Compound  Space group  System  Functional  Result  experimental value
Li2AgF6  P42/mnm  compare: mixture  LDA  volume in the local-density approximation 10.41 Å³ per atom; formation energy in the local density approximation -2.000 eV atom⁻¹; maximum atomic moment m_max within the LDA 0.24 μB  -
NaIn2PS2  I-4m2  compare: mixture  LDA  volume in the local-density approximation 25.34 Å³ per atom; formation energy in the local density approximation -0.632 eV atom⁻¹  -
triclinic Li2Cr2Si2O11  P1  compare: mixture  LDA  volume in the local-density approximation 13.35 Å³ per atom; formation energy in the local density approximation -2.460 eV atom⁻¹  -
triclinic Au6SeS3  P1  compare: mixture  LDA  volume in the local-density approximation 22.06 Å³ per atom; formation energy in the local density approximation 0.036 eV atom⁻¹  -
orthorhombic strontium zirconium selenide  Pnma  compare: elements  LDA  volume in the local-density approximation 24.11 Å³ per atom; formation energy in the local density approximation -1.660 eV atom⁻¹  -
orthorhombic Li5MnN4  Pmmn  compare: mixture  LDA  volume in the local-density approximation 9.29 Å³ per atom; formation energy in the local density approximation -0.754 eV atom⁻¹  -
monoclinic BaCaCl4  C2/c  compare: mixture  LDA  volume in the local-density approximation 27.76 Å³ per atom; formation energy in the local density approximation -2.708 eV atom⁻¹  -
hexagonal tantalum carbide  P6_3/mmc  compare: structure  LDA  volume in the local-density approximation 10.92 Å³ per atom; formation energy in the local density approximation -0.630 eV atom⁻¹  TaC (Fm-3m): volume = 11.04 Å³/atom (diffraction), formation enthalpy = -0.7467 eV/atom (compiled thermochemical value)
beta-ZrSi  Cmcm  compare: elements  LDA  volume in the local-density approximation 16.91 Å³ per atom; formation energy in the local density approximation -1.021 eV atom⁻¹  volume = 17.49 Å³/atom (diffraction); ZrSi (phase not stated): formation enthalpy = -35.4 kcal/mol, or -0.768 eV/atom (298 K)
trigonal NaAgTiF6  P-31c  compare: mixture  LDA  volume in the local-density approximation 13.01 Å³ per atom; formation energy in the local density approximation -2.893 eV atom⁻¹  -
rhombohedral Rb2HfZr3O9  R3m  compare: mixture  LDA  volume in the local-density approximation 14.88 Å³ per atom; formation energy in the local density approximation -3.359 eV atom⁻¹  -
monoclinic lutetium tantalate  P2_1  compare: structure  LDA  volume in the local-density approximation 10.77 Å³ per atom; formation energy in the local density approximation -3.551 eV atom⁻¹  LuTaO4 (P2/c): volume = 11.92 Å³/atom (diffraction)